Simulation summary

With PBE, we obtain for Ti2Ta2Si3Ge (Pm, monoclinic) an atomic volume of 16 Å3/atom.
With GFN1-xTB (tight binding), we obtain for hexagonal-diamond Ge (P63/mmc) an atomic volume of 24 Å3/atom. In experiments on Ge (Fd-3m), the volume is 22.63 Å³/atom (diffraction).
With PBEsol, we obtain for PdAs2 (C2/c, monoclinic) an atomic volume of 19 Å3/atom. As measured, PdAs2 (Pa-3) has a volume of 17.87 Å³/atom (diffraction).
Calculations on ScTaRuFe (P4mm, tetragonal) with PBEsol yield an atomic volume of 15 Å3/atom.
Calculations on PbZrO3 (P4mm) with SevenNet-l3i5+D3(BJ) (machine-learned potential) yield an atomic volume of 15 Å3/atom. In experiments on PbZrO3 (Pbam), the volume is 14.27 Å³/atom (100 K, diffraction).
With PET-OMAD-S+D3(BJ) (machine-learned potential), we obtain for CdI2-type HfSe2 an atomic volume of 23 Å3/atom.
Calculations on Ni4GaGeAl2 (P4/mmm, tetragonal) (2 + 2 superlattice) with MACE-MPA-0 (machine-learned potential) yield an atomic volume of 12 Å3/atom.
With LDA, we obtain for AlGaPAs (P-4m2) (2 + 2 superlattice) an atomic volume of 21 Å3/atom.